{"compound": "AgMg6Sn", "space_group": "P4/mmm", "method": "GGA-PBEsol", "atomic volume [Å³/atom]": 20.9}
{"compound": "F6ZnZr", "space_group": "R-3", "method": "r²SCAN+D3(BJ)", "atomic volume [Å³/atom]": 13.9}
{"compound": "B1 BaO", "system": "+1% biaxial strain in the (001) plane", "method": "PET-OMat-S (machine-learned potential)", "atomic volume [Å³/atom]": 22.4}
{"compound": "PtSiTi", "space_group": "Pnma", "method": "r²SCAN", "atomic volume [Å³/atom]": 14.8}
{"compound": "MnPbSeTe", "space_group": "P4mm", "method": "r²SCAN+rVV10", "remark": "not the ground state", "atomic volume [Å³/atom]": 28.3}
{"compound": "LiZnP", "space_group": "F-43m", "lab value": "volume 16.08 Å³/atom (diffraction)", "method": "LDA", "atomic volume [Å³/atom]": 14.6}
{"compound": "Li2O", "space_group": "P42/mnm", "system": "+1% biaxial strain in the (001) plane", "lab value": "unstrained Li2O (Fm-3m): volume 8.22 Å³/atom (diffraction)", "method": "GGA-PBEsol", "atomic volume [Å³/atom]": 9.5}
{"compound": "InO8ScW2", "space_group": "P-3m1", "system": "at 2 GPa", "method": "MACE-MPA-0 (machine-learned potential)", "atomic volume [Å³/atom]": 18.2}
{"compound": "NiSc2Zn", "space_group": "P4/mmm", "method": "MACE-MPA-0 (machine-learned potential)", "atomic volume [Å³/atom]": 17.3}
{"compound": "IrO3", "space_group": "R-3c", "method": "GGA-PBEsol", "atomic volume [Å³/atom]": 10.6}
{"compound": "Al2As2Cs2S", "space_group": "C2/m", "method": "r²SCAN+SOC", "atomic volume [Å³/atom]": 29.6}
{"compound": "CoLaNiSe6Y", "space_group": "R3", "method": "HSE06", "atomic volume [Å³/atom]": 20.7}
{"compound": "B2BiP", "space_group": "R3m", "method": "GGA-PBEsol", "atomic volume [Å³/atom]": 15.6}
{"compound": "Al2Ga2N5Sc", "space_group": "R3m", "method": "TM", "atomic volume [Å³/atom]": 11.6}
{"compound": "SiF4", "space_group": "I-43m", "system": "at 2 GPa", "lab value": "SiF4 (I-43m) at ambient pressure: volume 15.83 Å³/atom (diffraction)", "method": "r²SCAN+D3(BJ)", "atomic volume [Å³/atom]": 13.1}
{"compound": "Cu2ZnHfS2Te2", "space_group": "Fmm2", "system": "at 4 GPa", "method": "rev-vdW-DF2", "atomic volume [Å³/atom]": 22.6}
{"compound": "bcc Li", "lab value": "volume 21.61 Å³/atom (293 K, diffraction)", "method": "GGA-PBEsol", "atomic volume [Å³/atom]": 20.2}
{"compound": "Au2In2SSe4Zn", "space_group": "Cm", "method": "GGA-PBEsol", "atomic volume [Å³/atom]": 25.3}
{"compound": "Fe3Ni5", "space_group": "P2/m", "method": "GGA-PBEsol", "atomic volume [Å³/atom]": 10.7}
{"compound": "Sb2Se", "space_group": "P4/nmm", "method": "rev-vdW-DF2", "atomic volume [Å³/atom]": 28.6}
{"compound": "BiSiTe3", "space_group": "R-3", "method": "LDA", "atomic volume [Å³/atom]": 31.8}
{"compound": "Ba4BiZn5", "space_group": "C2/m", "method": "PET-MAD-S 1.6 (machine-learned potential)", "atomic volume [Å³/atom]": 31.1}
{"compound": "Ba3O2S4Sr3", "space_group": "Cm", "method": "r²SCAN+D3(BJ)", "atomic volume [Å³/atom]": 26.0}
{"compound": "ordered Ga0.8In0.2N", "space_group": "Immm", "method": "GGA-PBEsol", "atomic volume [Å³/atom]": 10.1}